Computed values

At the r2SCAN+rVV10 level, a sheet of ZrNCl (R-3m) (2 layers) shows a hole mass (harmonic mean over directions) of 1.410 m_e.

At the vdW-DF-C09 level, the (110) surface of Sc3In2N5 (I4/mmm) (6.8 Å film) shows an electron affinity of 3.3 eV.

According to DFT (r2SCAN), a neutral vacancy on the gallium sublattice (site 1 of 4) in InGa₂N₃ (Cm) (vs. pure elements, 24 atoms/cell) (remark: doubtful: it includes the strain energy of another functional's geometry) has a formation energy of 7.5 eV.

At the DFT (PBEsol) level, the (101) surface of Fe2B (I4/mcm) (4.8 Å film) shows a density of states within about 0.2 eV of the Fermi level of 0.820 states/eV per atom, a spin polarisation near the Fermi level of -45.92 % and a largest spin moment on one atom of 2.265 μB.

According to PBE+D3(BJ), an arsenic-for-sulfur substitution in SnPtSSe₃ (P3m1) (on 1 of 4 sublattice sites) has a density of states within about 0.4 eV of the Fermi level of 0.198 states/eV per atom.

At the MACE-MPA-0+D3(BJ) (machine-learned potential) level, WSeS (C2/m) shows a volume of 19 Å³/atom.

According to DFT (PBEsol), Sn₃Ge₃P₅N₃ (P6̄) has a formation energy of 0.4 eV/atom.

At the LDA (VWN) level, a (0001)-oriented epsilon-Fe surface (9.6 Å thin film) (remark: doubtful: it includes the strain energy of another functional's geometry) shows a surface energy of 3.6 J/m2. Measurements on Fe (phase not stated) find a mean surface energy of 2.1 J/m² (generally measured just below melting point).

At the DFT (r2SCAN) level, Ti substituting for Nb in Ta2NbC3 (P-3m1) (1 in 4) shows a lattice constant a of 3.153 Å, a lattice constant c of 7.717 Å, a mean distance from the doped site to its 6 nearest neighbours of 2.218 Å and a change in volume per atom of -0.747 %.

According to hybrid DFT (HSE06), a (112̄0)-oriented Ga₂AlN₃ surface (P3m1) (6.4 Å thin film) has a calculated band gap of 3.0 eV. Experiment gives Ga2AlN3 (alloy, P63mc) a band gap of 4.09 eV (film, photoluminescence peak).

At the DFT (PBE) level, Hf₅TiN₆ (P3̄m1) shows a lattice constant a of 3.183 Å and a lattice constant c of 15.52 Å.

At the HSE06@PBE level, a (001)-oriented monoclinic ZrO₂ surface (P2₁/c) (7.8 Å thin film) shows a calculated band gap of 5.8 eV. In experiments on bulk ZrO2 (P21/c), the band gap is 5.5 eV.

At the rev-vdW-DF2 level, a nanosheet of CrSiTe₃ (R3̄) (2-layer stack) shows an electron effective mass of 0.66 m_e.

At the PBE+D3(BJ) level, a sheet of Bi2Sb2Se3Te3 (Pm) (2 layers) (remark: doubtful) shows an electron affinity of 4.7 eV.

According to DFT (r2SCAN), Cs₃Mg₃Br₇Cl₂ (C2/m) has an electron effective mass of 0.39 m_e.

According to DFT (PBEsol), TiMo₃N₄ (P6₃/mmc) has a density of states within about 0.4 eV of the Fermi level of 0.451 states/eV per atom.